First-principles data

When In4AlPAs4 [Imm2] is calculated with DFT (PBEsol), the bulk modulus is 61 GPa. We ran HSE06 hybrid DFT on tetragonal Fe2CrCSn [P4/mmm, no. 123] (-1.5% uniaxial strain along [001]) (remark: doubtful) and found that its wavenumber of the lowest-lying optical phonon at the Brillouin zone centre (negative if imaginary) is 133.5 cm-1. When cubic Pd3InC [Pm-3m, no. 221] is calculated with r2SCAN meta-GGA, the electronic density of states near the Fermi level (within about 0.2 eV) is 0.360 states/eV per atom. We ran MACE-MPA-0 (machine-learned potential) on HfSi [Cmcm] and found that its formation energy per atom is -0.82 eV atom⁻¹. Measurements on HfSi (Pnma) find a formation enthalpy of -142.26 kJ/mol. We ran SCAN+rVV10 on orthorhombic Cs2CdS2 [Ibam, no. 72] and found that its cell volume per atom is 34.4 Å^3/atom. We ran PET-OMAD-S (machine-learned potential) on orthorhombic TaV2W2Mo [Amm2, no. 38] and found that its bulk modulus is 227 GPa. We ran DFT (PBEsol) on rhombohedral Mn2BiS [R-3m, no. 166] (remark: without LO-TO splitting) and found that its highest optical phonon frequency at Γ is 318 cm-1. We ran DFT (PBEsol) on tetragonal Ga2Se2Te [I4_1md, no. 109] (-3% biaxial strain in the (110) plane) and found that its cell volume per atom is 27.3 Å^3/atom. As measured, unstrained Ga2Se2Te (I41md) has a volume of 28.26 Å³/atom (diffraction). When tetragonal Nb2RuZn [P4/mmm, no. 123] is calculated with PET-OMAD-S (machine-learned potential), the cell volume per atom is 15.7 Å^3/atom. When orthorhombic ordered In0.25Ga0.75As [Pmm2, no. 25] (+0.5% biaxial strain in the (010) plane) is calculated with GFN1-xTB (tight binding) (remark: without LO-TO splitting), the highest optical phonon frequency at Γ is 243 cm-1. When tetragonal NbPd4 [I4/m, no. 87] is calculated with DFT (PBEsol), the elastic modulus C33 is 289.8 GPa, the elastic modulus C44 is 113.0 GPa, the ν_H is 0.337, the v_L (polycrystal) is 5.301 km/s, the polycrystalline transverse sound velocity is 2.626 km/s and the elastic-constant Debye temperature T_D is 356.5 K. We ran r2SCAN meta-GGA on orthorhombic InGa3AsBi3 [Amm2, no. 38] (on the lattice of InAl3AsBi3) and found that its wavenumber of the lowest-lying optical phonon at the Brillouin zone centre (negative if imaginary) is 30.89 cm-1.